DFT results

At the HSE06 on r2SCAN+rVV10 geometries level, Y:HfO₂ in the antipolar Pbca phase, 6.25 cation% Y, with compensating V_O on 1.56% of O sites (zero stress, one Hf₃₀Y₂O₆₃ special quasirandom structure (SQS)) (remark: not checked against measurements) shows a calculated band gap Eg (counting any defect levels) of 5.5 eV. At the r2SCAN+rVV10 level, P42/nmc tetragonal Hf₀.₅Zr₀.₅O₂, Ba on 6.25% of cation sites, compensating O vacancies on 3.12% of O sites (film constrained in plane to the (001) net of the polar phase, biaxially strained by +2%, own lowest-energy orientation, alloy modeled by one Hf₁₅Zr₁₅Ba₂O₆₂ SQS) (remark: not checked against measurements; the tetragonal cell is distorted, and is tetragonal only on average) shows a calculated band gap Eg (counting any defect levels) of 4.4 eV. At the r2SCAN+rVV10 level, the 8-formula-unit anatase TiO₂ cell containing 1 Sr_Ti and 1 oxygen vacancy (V_O) (most stable of the configurations tested, unstressed, P1 space group) (remark: not checked against measurements; the anatase cell is probably only metastable; the anatase cell is partly reconstructed) shows a calculated band gap Eg of 2.9 eV. At the HSE06 on r2SCAN+rVV10 geometries level, charge-compensated Al/Ce co-doped polar orthorhombic Hf₀.₅Zr₀.₅O₂ (Pca2_1) with Al on 12.5% and Ce on 6.25% of cation sites and vacancies on 3.12% of O sites (no applied stress, one quasirandom Hf₁₃Zr₁₃Al₄Ce₂O₆₂ supercell, single-domain homogeneous reversal, Pbcm-mediated, O crossing from one side of the cation planes to the other) shows a calculated band gap Eg (at the transition state) of 3.0 eV. At the DFT-r2SCAN level, Hf₀.₅Zr₀.₅O₂ (Pca2₁) doped with Ge at 6.25% of the cation sublattice ((111) film, +2% biaxial strain, one Hf₁₅Zr₁₅Ge₂O₆₄ SQS) (remark: not checked against measurements) shows a calculated band gap Eg (counting any defect levels) of 4.5 eV. At the DFT (LDA) level, Ca:Hf₀.₅Zr₀.₅O₂ in the antipolar Pbca phase, 3.12 cation% Ca, with compensating V_O on 1.56% of O sites (film constrained in plane to the (001) net of the polar phase, biaxially strained by +2%, own lowest-energy orientation, alloy modeled by one Zr₁₆Hf₁₅CaO₆₃ SQS) (remark: not checked against measurements) shows a calculated band gap Eg (counting any defect levels) of 3.8 eV. According to DD-PBE0 on r2SCAN+rVV10 geometries, TiO₂ (rutile) ((001)-oriented film under -1% biaxial strain, space group P42/mnm) (remark: not checked against measurements) has a calculated band gap Eg of 3.0 eV. According to DD-PBE0 on r2SCAN+rVV10 geometries, Ruddlesden-Popper-type Ba₃Hf₂O₇ ((001)-oriented film under 0% biaxial strain, space group I4/mmm) (remark: not checked against measurements) has a calculated band gap Eg of 5.7 eV. At the HSE06 on r2SCAN+rVV10 geometries level, layered hexagonal GaN alloyed with La (16.7% of the cation sublattice), flat layers imposed (film constrained in plane to the (0001) net of the wurtzite phase, equibiaxial strain -2%, alloy modeled by one Ga₄₀La₈N₄₈ SQS) (remark: this method missed its lab check) shows a calculated band gap Eg (counting any defect levels) of 2.0 eV. At the r2SCAN+rVV10 level, Te-doped rutile TiO₂ (2 Te replacing Ti in 8 formula units) (one quasirandom arrangement, vanishing stress tensor, sp. gr. Cm) (remark: not checked against measurements) shows a calculated band gap Eg of 1.6 eV. According to HSE06 on r2SCAN+rVV10 geometries, wurtzite GaN with Zn on 8.33% of the cation sites and Zr on 8.33% of the cation sites (stress-free, one quasi-random Ga40Zn4Zr4N48 cell, lowest unconstrained path found for polarization reversal in 48 formula units) has a calculated band gap Eg (at the transition state) of 2.8 eV. According to HSE06 on r2SCAN+rVV10 geometries, vacancy-compensated Y-doped Pca2₁ Hf₀.₅Zr₀.₅O₂, Y on 6.25% of cation sites and vacancies on 1.56% of O sites ((001) layer, -3% biaxial strain, one quasi-random Hf₁₅Zr₁₅Y₂O₆₃ structure, lowest polarization-inversion path found with no constraint on the path, 32 formula units) has a calculated band gap Eg (at the transition state) of 5.1 eV. At the HSE06 on r2SCAN+rVV10 geometries level, polar orthorhombic (Pca21) Hf0.5Zr0.5O2 with Nd on 12.5% of the cation sites and compensating vacancies on 3.12% of the O sites (stress-free, one quasi-random Hf14Zr14Nd4O62 cell, lowest unconstrained path found for polarization reversal in 32 formula units) (remark: 4f levels left out) shows a calculated band gap Eg (at the transition state) of 5.0 eV. At the DD-PBE0 on r2SCAN+rVV10 geometries level, anatase TiO2 with 2 In for Ti and 1 Mo for Ti in 8 formula units (lowest arrangement found, stress-free, space group P1) (remark: not checked against measurements) shows a calculated band gap Eg of 3.8 eV. According to HSE06 on r2SCAN+rVV10 geometries, rs-Al₀.₆₇Sc₀.₃₃N doped with 18.8 cat.% Zn and compensated by V_N on 6.25% of the N sites (zero stress, one Al₂₃Sc₁₆Zn₉N₄₅ special quasirandom structure (SQS)) (remark: this method missed its lab check) has a calculated band gap Eg (counting any defect levels) of 1.9 eV. At the DFT-PBEsol level, a SrTiO₃–CaTiO₃ perovskite superlattice with (110) orientation (layers alternately 1 and 1 cation planes thick, unstressed cell, SG P42mc) (remark: not checked against measurements) shows a calculated band gap Eg of 2.2 eV. At the HSE06 on r2SCAN+rVV10 geometries level, vacancy-compensated Ca-doped Pca2₁ HfO₂, Ca on 3.12% of cation sites and vacancies on 1.56% of O sites ((111) layer, +1% biaxial strain, one quasi-random Hf₃₁CaO₆₃ structure, lowest polarization-inversion path found with no constraint on the path, 32 formula units) shows a calculated band gap Eg (at the transition state) of 5.8 eV. According to HSE06 on r2SCAN+rVV10 geometries, vacancy-compensated Mg-doped Pca2₁ HfO₂, Mg on 3.12% of cation sites and vacancies on 1.56% of O sites ((001) layer, 0% biaxial strain, one quasi-random Hf₃₁MgO₆₃ structure, lowest polarization-inversion path found with no constraint on the path, 32 formula units) has a calculated band gap Eg (at the transition state) of 5.7 eV. At the DFT (LDA) level, anatase TiO₂ co-doped with 1 La and 1 P on Ti sites per 8 formula units (most stable of the configurations tested, unstressed, P1 space group) (remark: not checked against measurements; the anatase cell is probably only metastable; the anatase cell is partly reconstructed) shows a calculated band gap Eg of 2.3 eV. According to HSE06 on r2SCAN+rVV10 geometries, wurtzite Al0.75Sc0.25N with La on 8.33% of the cation sites ((0001) film at +1% biaxial strain, one quasi-random Al32Sc12La4N48 cell, uniform polarization reversal through the layered hexagonal structure) has a calculated band gap Eg (at the transition state) of 2.5 eV. At the HSE06 on r2SCAN+rVV10 geometries level, the 180° polarization domain wall on the (100) plane of orthorhombic HfO₂ (space group No. 29, Pca2_1) (with the tetragonal pattern reversed and the polar layers in register, at -1% biaxial strain across the polar axis) (remark: not checked against measurements) shows a calculated band gap Eg (of a single domain, on the supercell's k-mesh) of 6.1 eV, a calculated band gap Eg (with the walls, on the supercell's k-mesh) of 5.9 eV, a ΔE_VBM relative to a single domain of 0.18 eV and a ΔEc relative to a single domain of -0.06 eV. According to HSE06 on r2SCAN+rVV10 geometries, charge-compensated La/Ti co-doped polar orthorhombic Hf₀.₅Zr₀.₅O₂ (Pca2_1) with La on 12.5% and Ti on 6.25% of cation sites and vacancies on 3.12% of O sites (stress-free, one SQS (Hf₁₃Zr₁₃La₄Ti₂O₆₂), homogeneous switching, polar layers become spacers and spacers become polar) (remark: includes an atom's hop to another site) has a calculated band gap Eg (at the transition state) of 4.4 eV. At the HSE06 on r2SCAN+rVV10 geometries level, P21/c ZrO₂ with 6.25% of the cations replaced by Gd, charge-balanced by O vacancies at 1.56% site concentration (zero stress, one Zr₃₀Gd₂O₆₃ special quasirandom structure (SQS)) (remark: not checked against measurements; 4f levels left out) shows a calculated band gap Eg (counting any defect levels) of 5.2 eV. At the HSE06 on r2SCAN+rVV10 geometries level, Zr-substituted anatase TiO₂ (1 Zr on Ti sites per 8 formula units) (epitaxial (101) film at -2% misfit strain, monoclinic Cm) (remark: not checked against measurements) shows a calculated band gap Eg of 3.8 eV. At the HSE06 on r2SCAN+rVV10 geometries level, wurtzite GaN with Li on 12.5% of the cation sites and Nb on 12.5% of the cation sites (stress-free, one quasi-random Ga36Li6Nb6N48 cell, uniform polarization reversal through the layered hexagonal structure) shows a calculated band gap Eg (at the transition state) of 1.0 eV. In experiments on GeO2 (rutile, P42/mnm), the band gap is 4.68 eV (10 K, optical absorption). According to DFT (LDA), GeO₂ (germanium dioxide) (I4₁/amd) (remark: this method missed its lab check) has a calculated band gap Eg of 2.7 eV. According to DFT (LDA), wurtzite AlN with Be on 25% of the cation sites and Ti on 25% of the cation sites (stress-free, one quasi-random Al24Be12Ti12N48 cell) (remark: the same calculation in HSE06 missed its lab check) has a calculated band gap Eg (counting any defect levels) of 1.6 eV. According to DFT-r2SCAN, antipolar orthorhombic (Pbca) Hf0.5Zr0.5O2 with Ga on 6.25% of the cation sites and compensating vacancies on 1.56% of the O sites (clamped to the polar phase's (111) plane at +1% biaxial strain, in its own lowest orientation, one quasi-random Hf15Zr15Ga2O63 cell) (remark: not checked against measurements) has a calculated band gap Eg (counting any defect levels) of 4.2 eV. At the DFT-HSE06 level, wurtzite Al₀.₆₇Sc₀.₃₃N doped with 2.08% Gd on the cation sites (zero stress, one Al₃₁Sc₁₆GdN₄₈ special quasirandom structure (SQS)) (remark: this method missed its lab check; 4f levels left out) shows a calculated band gap Eg (counting any defect levels) of 4.6 eV. According to HSE06 on r2SCAN+rVV10 geometries, tetragonal P42/nmc HfO₂ with Ce substituting 6.25% of the cations (film constrained in plane to the (111) net of the polar phase, biaxially strained by +1%, own lowest-energy orientation, alloy modeled by one Hf₃₀Ce₂O₆₄ SQS) (remark: not checked against measurements; the tetragonal cell is distorted, and is tetragonal only on average) has a calculated band gap Eg (counting any defect levels) of 4.0 eV. According to r2SCAN+rVV10, Gd:Hf₀.₅Zr₀.₅O₂ in the antipolar Pbca phase, 18.8 cation% Gd, with compensating V_O on 4.69% of O sites (zero stress, one Hf₁₃Zr₁₃Gd₆O₆₁ special quasirandom structure (SQS)) (remark: not checked against measurements; the antipolar phase is strongly distorted; a more distorted form of the stress-free antipolar phase is lower; 4f levels left out) has a calculated band gap Eg (counting any defect levels) of 4.2 eV. At the DFT-r2SCAN level, Bi:HfO₂ in the antipolar Pbca phase, 12.5 cation% Bi, with compensating V_O on 3.12% of O sites (zero stress, one Hf₂₈Bi₄O₆₂ special quasirandom structure (SQS)) (remark: not checked against measurements) shows a calculated band gap Eg (counting any defect levels) of 3.1 eV.